{"formula": "NiAs-type CrSb", "case": "spins ferromagnetic", "xc": "DFT (PBE)", "average DOS within approximately ±0.2 eV of the Fermi level [states/eV per atom]": 0.530, "average Fermi velocity [10⁵ m/s]": 4.808, "spin polarization near the Fermi level [%]": 27.58, "highest spin moment of any atom [μ_B]": 2.546, "experiment": "CrSb (P63/mmc): ordered moment = 3.2 μB (for Cr, give or take 0.4, at 25 K, by polarised neutron diffraction, on a single crystal)"}
{"formula": "SnZnNiRu", "sg": "P4mm, tetragonal", "case": "on the lattice of FeNiZnSn", "xc": "DFT (PBE)", "average DOS within approximately ±0.2 eV of the Fermi level [states/eV per atom]": 0.648, "average Fermi velocity [10⁵ m/s]": 3.984}
{"formula": "TaAl2SrO6", "sg": "P4/mmm, tetragonal", "case": "at 2 GPa", "xc": "DFT (PBEsol)", "average DOS within approximately ±0.2 eV of the Fermi level [states/eV per atom]": 0.186}
{"formula": "Sc5N4P", "sg": "C2/m", "case": "-1.5% uniaxial strain along [010], other dimensions held", "xc": "DFT (PBE)", "average DOS within approximately ±0.2 eV of the Fermi level [states/eV per atom]": 0.086, "energy difference ΔE with respect to the unstrained lattice [meV atom⁻¹]": 3.225, "uniaxial stress (tension positive) [GPa]": -5.120}
{"formula": "MnTe", "case": "sheet", "xc": "DFT (PBEsol)", "remark": "doubtful", "average DOS within approximately ±0.2 eV of the Fermi level [states/eV per atom]": 0.666}
{"formula": "ordered Mg0.75Cd0.25", "sg": "Pm-3m, cubic", "xc": "PBE+U", "average DOS within approximately ±0.2 eV of the Fermi level [states/eV per atom]": 0.433, "average Fermi velocity [10⁵ m/s]": 10.63, "Hill shear modulus [GPa]": 15.33, "VRH Young's modulus [GPa]": 40.68, "c11 [GPa]": 52.85, "c12 [GPa]": 32.29}
{"formula": "FeHfGe", "sg": "P-62m, hexagonal", "case": "-3% biaxial strain in the (10-10) plane, other dimensions held", "xc": "DFT (PBEsol)", "average DOS within approximately ±0.2 eV of the Fermi level [states/eV per atom]": 0.524, "⟨σ∥⟩ (tension positive) [GPa]": -15.18}
{"formula": "CoLa3Br3", "sg": "Pm-3m, cubic", "xc": "DFT (PBEsol)", "average DOS within approximately ±0.2 eV of the Fermi level [states/eV per atom]": 1.028}
{"formula": "AlAgCo", "sg": "I4mm, tetragonal", "xc": "RPBE", "remark": "doubtful", "average DOS within approximately ±0.2 eV of the Fermi level [states/eV per atom]": 0.487}
{"formula": "Bi2Sn6AuNi", "sg": "C2, monoclinic", "case": "-2.25% biaxial strain in the (010) plane, other dimensions held", "xc": "DFT (PBEsol)", "average DOS within approximately ±0.2 eV of the Fermi level [states/eV per atom]": 0.435, "⟨σ∥⟩ (tension positive) [GPa]": -4.012}
{"formula": "ordered Ga0.5In0.5N", "sg": "R-3m, rhombohedral", "case": "on the lattice of ScInN2", "xc": "DFT (PBEsol)", "remark": "doubtful", "average DOS within approximately ±0.2 eV of the Fermi level [states/eV per atom]": 0.051}
{"formula": "ZrNbO4", "sg": "P-4m2", "case": "-1.5% biaxial strain in the (001) plane", "xc": "DFT (PBEsol)", "remark": "doubtful: the average over energy may be far from the value at the Fermi level itself, and can even change the other way", "average DOS within approximately ±0.2 eV of the Fermi level [states/eV per atom]": 0.643}
{"formula": "Ti3Se2Te4", "sg": "P3m1, trigonal", "case": "+4.5% uniaxial strain along [11-20]", "xc": "DFT-LDA", "average DOS within approximately ±0.2 eV of the Fermi level [states/eV per atom]": 0.458}
{"formula": "ordered Nb0.5Ta0.5Si", "sg": "Pmmm, orthorhombic", "case": "on the lattice of VTaSi2", "xc": "LAK", "average DOS within approximately ±0.2 eV of the Fermi level [states/eV per atom]": 0.405, "average Fermi velocity [10⁵ m/s]": 8.308}
{"formula": "NaCl-type InTe", "xc": "PBE+D3(BJ)", "average DOS within approximately ±0.2 eV of the Fermi level [states/eV per atom]": 0.462}
{"formula": "tetragonal Al3Zr", "case": "at 4 GPa", "xc": "r2SCAN meta-GGA", "average DOS within approximately ±0.2 eV of the Fermi level [states/eV per atom]": 0.246, "temperature of fusion (T_fus) [K]": 2121, "experiment": "Al3Zr (D0_23, I4/mmm) at ambient pressure: melting point = 1577 °C, or 1850 K (congruent)"}
{"formula": "Zr2HfN3", "sg": "I4/mmm, tetragonal", "case": "+1.6% uniaxial strain along [001], other dimensions held", "xc": "DFT (PBEsol)", "average DOS within approximately ±0.2 eV of the Fermi level [states/eV per atom]": 0.315, "energy difference ΔE with respect to the unstrained lattice [meV atom⁻¹]": 5.075, "uniaxial stress (tension positive) [GPa]": 8.691}
{"formula": "NbMoCN", "sg": "P3m1", "case": "-1.2% biaxial strain in the (0001) plane", "xc": "AM05", "average DOS within approximately ±0.2 eV of the Fermi level [states/eV per atom]": 0.259, "energy difference ΔE with respect to the unstrained lattice [meV atom⁻¹]": 6.750, "⟨σ∥⟩ (tension positive) [GPa]": -8.611}
{"formula": "PbGeCSi", "sg": "R3m, rhombohedral", "case": "at 8 GPa", "xc": "revPBE", "average DOS within approximately ±0.2 eV of the Fermi level [states/eV per atom]": 0.350, "average Fermi velocity [10⁵ m/s]": 9.649}
{"formula": "InNi6As", "sg": "P4/mmm, tetragonal", "case": "+2.4% biaxial strain in the (100) plane", "xc": "DFT (PBE)", "remark": "doubtful", "average DOS within approximately ±0.2 eV of the Fermi level [states/eV per atom]": 0.639}
{"formula": "ThRh2Si2", "sg": "I4/mmm", "xc": "r2SCAN meta-GGA", "average DOS within approximately ±0.2 eV of the Fermi level [states/eV per atom]": 0.498}
{"formula": "Pb3Ti3S2O2", "sg": "C2, monoclinic", "xc": "DFT (PBE)", "average DOS within approximately ±0.2 eV of the Fermi level [states/eV per atom]": 0.565, "spin polarization near the Fermi level [%]": 0.71, "highest spin moment of any atom [μ_B]": 0.588}
{"formula": "ordered PtGe0.25Si0.75", "sg": "R3m, rhombohedral", "xc": "DFT (PBEsol)", "average DOS within approximately ±0.2 eV of the Fermi level [states/eV per atom]": 0.213}
{"formula": "Li2AsCl", "sg": "P-6m2, hexagonal", "xc": "DFT (PBE)", "average DOS within approximately ±0.2 eV of the Fermi level [states/eV per atom]": 0.093}